Computed values

1. orthorhombic YAu (100) in Cmcm, No. 63, film 7.4 angstroms in thickness: PET-OMat-S (machine-learned potential) surface energy 1.0 J/m2
2. Ag3Cu4 in I4/mmm, (100) surface, 5.7 Å film: DFT (r2SCAN) (remark: doubtful: the cells may differ in a second way, such as a distortion that only some of them made, so their differences needn't come from the stated change) work function 4.3 eV
3. rhombohedral KYTe2 in R-3m, No. 166, I(Te), 1 in every 14 substituted: DFT (LDA) (remark: doubtful: it includes the strain energy of another functional's geometry) substitution energy -0.1 eV
4. trigonal Hf2TaS4Se2 in P-3m1, No. 164: MS1 density of states within about 0.4 eV of the Fermi level 0.282 states/eV per atom
5. tetragonal LaAl3Si in I4mm, No. 107, Ge(Al) (5-fold site), 1 in every 15 substituted: SevenNet-0 (machine-learned potential) substitution energy 0.0 eV
6. MgZn2SSe2 in I-4m2: DFT (LDA) hole mass (harmonic mean over directions) 0.329 m_e
7. Sb3AsSe6 in P21/m, sheet, 2 layers: r²SCAN+D3(BJ) cleavage energy 0.5 J/m2
8. TaPtSSe3 in P3m1, neutral Se-on-S antisite, 24-atom cell: OFR2 density of states within about 0.4 eV of the Fermi level 0.354 states/eV per atom
9. D022 NbAl3, Pd(Nb), 1 in every 9 substituted: DFT (r2SCAN) lattice constant a 3.842 Å, lattice constant c 8.499 Å, mean distance from the doped site to its 12 nearest neighbours 2.810 Å, change in volume per atom -0.215 %
10. 1T-PtS2 in P-3m1: SCAN+rVV10 volume 19 Å³/atom [observed: volume 18.26 Å³/atom (diffraction)]
11. monoclinic WMo3S4Te4 in Cm, No. 8, W(Te)^{×} (site 1 of 4), 24-atom host supercell: r²SCAN+rVV10 calculated gap between filled and empty levels 0.081 eV
12. monoclinic AuAg2Sn4 (001) in C2/m, No. 12, film 11.0 angstroms in thickness: DFT (r2SCAN) work function 4.1 eV
13. hexagonal Sc3AgAl3Ge2 (10-10) in P-62m, No. 189, film 5.8 angstroms in thickness: hybrid DFT (HSE06) calculated band gap 0.0 eV
14. orthorhombic HfTiGe2O8 in Pmmm, No. 47, S(O) (next to 1 Ge and 2 Ti), with 6.25% sulfur: hybrid DFT (HSE06) calculated widest gap near the Fermi level 2.027 eV, calculated gap between filled and empty levels 2.027 eV
15. ZrTe2 in P63mc: r²SCAN+D3(BJ) density of states within about 0.4 eV of the Fermi level 0.237 states/eV per atom
16. orthorhombic La2Sb (110) in Pnma, No. 62, film 8.1 angstroms in thickness: DFT (r2SCAN) work function 2.9 eV
17. tetragonal Rh2PtSn in P4/mmm, No. 123, Va(Sn)^{×}, 32-atom host supercell: r²SCAN+SOC density of states within about 0.4 eV of the Fermi level 0.875 states/eV per atom
18. rhombohedral KRbPt2F12 in R-3m, No. 166: PET-MAD-S 1.6 (machine-learned potential) formation energy -1.9 eV/atom
19. TiCo3 in P63/mmc, (0001) surface, 14.4 Å film: DFT (r2SCAN) (remark: doubtful) magnetic moment 0.7 μB/atom
20. Mg2Pt in I4/mcm, (101) surface, 14.7 Å film: rMS-RPBEl work function 3.7 eV
21. orthorhombic CsFe2Se3 (110) in Cmcm, No. 63, film 22.1 angstroms in thickness: HISS magnetic moment 1.0 μB/atom
22. orthorhombic MnFe3PtNi3 in Imm2, No. 44: HSE12s density of states within about 0.4 eV of the Fermi level 0.301 states/eV per atom, spin polarisation near the Fermi level -32.35 %, largest spin moment on one atom 4.019 μB
23. rhombohedral SrCa2Zn2Ga2 (11-20) in R-3m, No. 166, film 11.2 angstroms in thickness: DFT (r2SCAN) mean distance to the nearest neighbour 2.773 Å, distance between the film's outermost nuclei 9.507 Å, shortest distance between two atoms 2.475 Å
24. SrLa4Te5 in I4/mmm, (100) surface, 9.1 Å film: DFT (PBEsol) surface energy 0.8 J/m2
25. trigonal ScZr2N3 in P-3m1, No. 164: TM density of states within about 0.2 eV of the Fermi level 0.266 states/eV per atom
26. tetragonal Mo5RuAl2 in P-4m2, No. 115: r²SCAN+rVV10 density of states within about 0.4 eV of the Fermi level 0.537 states/eV per atom
27. cubic double perovskite Ba2ZnReO6, Va(Ba)^{×}, 40-atom host supercell: r²SCAN+rVV10 net spin moment of the cell 1.983 μB, largest spin moment on one atom 0.274 μB
28. trigonal Na2ReI6 in P-31m, No. 162: BEEF-vdW (remark: not the ground state; doubtful) hole mass (harmonic mean over directions) 1.385 m_e
29. rhombohedral ZnSiO3 in R3m, No. 160: DFT (PBEsol) static dielectric constant 13
30. Ga7P6As in R3, neutral Ga vacancy (site 1 of 3), 28-atom cell: hybrid DFT (HSE06) calculated widest gap near the Fermi level 1.423 eV, calculated gap between filled and empty levels 0.313 eV, net spin moment of the cell 3 μB, largest spin moment on one atom 0.368 μB
31. monoclinic Ta2Nb2TiC5 in C2/m, No. 12: DFT (PBEsol) density of states within about 0.4 eV of the Fermi level 0.319 states/eV per atom
32. tetragonal Zr2RuGa8 in P4/mmm, No. 123, In(Ga) (site 2 of 3), 1 in every 32 substituted: DFT (r2SCAN) density of states within about 0.4 eV of the Fermi level 0.351 states/eV per atom